{"formula": "InAlN₂", "sg": "R3̄m", "case": "biaxially strained by +2% in the (0001) plane", "experiment": "Al0.5In0.5N (alloy, wurtzite, P63mc): optical gap = 2.56 eV (film, sputtered on sapphire, degenerate n-type 10^20-10^21 cm-3, Burstein-Moss shifted)", "xc": "LAK", "calculated band gap [eV]": 2.46}
{"formula": "ScYAlN₃", "sg": "P3m1", "xc": "HSE03", "calculated band gap [eV]": 1.12}
{"formula": "sphalerite ZnTe", "experiment": "band gap = 2.39 eV (2 K)", "xc": "GW (G₀W₀@PBE)", "calculated band gap [eV]": 2.30}
{"formula": "fcc Ba", "experiment": "Ba (Im-3m): band gap = 0 eV (a metal, no gap)", "xc": "revPBE", "calculated band gap [eV]": 0.00}
{"formula": "GeC", "sg": "R3̄m", "xc": "PBE+D3", "calculated band gap [eV]": 0.49}
{"formula": "cubic KCaF₃", "experiment": "KCaF3 (Pnma): band gap = 10.86 eV", "xc": "DFT-HSE06", "calculated band gap [eV]": 8.33}
{"formula": "NaInO2", "sg": "R-3m", "case": "-0.5% uniaxial strain along [0001]", "experiment": "unstrained NaInO2 (R-3m): band gap = 3.85 eV (powder, diffuse reflectance)", "xc": "PBE0@PBE", "calculated band gap [eV]": 4.21}
{"formula": "Hg₂TeS", "sg": "P4̄m2", "xc": "DFT-HSE06", "calculated band gap [eV]": 0.15}
{"formula": "ZrPtGe", "sg": "F4̄3m", "case": "-3% axial strain in the [110] direction", "xc": "HSE06@PBE", "calculated band gap [eV]": 1.18}
{"formula": "β-SrCN₂", "sg": "R3̄m", "xc": "HSE06@PBE", "calculated band gap [eV]": 4.40}
{"formula": "cuprite Cu₂O", "experiment": "band gap = 2.0 eV (bulk)", "xc": "SCAN", "calculated band gap [eV]": 0.81}
{"formula": "RbLaO₂", "sg": "R3̄m", "case": "7.5 GPa", "xc": "mBJ", "calculated band gap [eV]": 4.83}
{"formula": "CaZn₂Sb₂", "sg": "P3̄m1", "experiment": "band gap = 0.26 eV (polycrystal, thermal gap from the Seebeck maximum)", "xc": "r²SCAN+D4", "calculated band gap [eV]": 0.17}
{"formula": "WC-type NbN", "case": "biaxially strained by +2% in the (112̄0) plane", "experiment": "unstrained NbN (phase not stated): band gap = 0 eV (a metal, no gap)", "xc": "revPBE", "calculated band gap [eV]": 0.00}
{"formula": "Ta₂NbN₃", "sg": "R32", "case": "ε_biax = +3.6% in the (0001) plane, all other strains zero", "xc": "DFT-HSE06", "calculated band gap [eV]": 0.00}
{"formula": "TiV2CN2", "sg": "P-6m2", "xc": "DFT-HSE06", "calculated band gap [eV]": 0.00}
{"formula": "hexagonal GaP", "experiment": "GaP (P63mc): band gap = 2.19 eV (nanostructure, film, 10 K, photoluminescence excitation)", "xc": "WC", "calculated band gap [eV]": 1.31}
{"formula": "K2S", "sg": "Fm-3m", "case": "at 4 GPa", "xc": "HSE06@PBE", "calculated band gap [eV]": 3.79}
{"formula": "Sr2Sn", "sg": "Pnma", "xc": "PBE0@PBE", "calculated band gap [eV]": 0.89}
{"formula": "HfTi2NbN4", "sg": "P-6m2", "xc": "DFT-PBEsol", "calculated band gap [eV]": 0.00}
{"formula": "fluorite CaF₂", "case": "8 GPa", "experiment": "CaF2 (Fm-3m) at ambient pressure: band gap = 12.0 eV (298 K)", "xc": "GW (G₀W₀@PBE)", "calculated band gap [eV]": 11.16}
{"formula": "TiNbCu2", "sg": "Pmmm", "xc": "revPBE", "calculated band gap [eV]": 0.00}
{"formula": "HfTi₃C₄", "sg": "Pm3̄m", "xc": "optB88-vdW", "calculated band gap [eV]": 0.00}
{"formula": "BN", "sg": "P-6m2", "experiment": "optical gap = 6.04 eV (deep-UV cryogenic micro-photoluminescence of the exciton)", "xc": "rev-vdW-DF2", "calculated band gap [eV]": 4.29}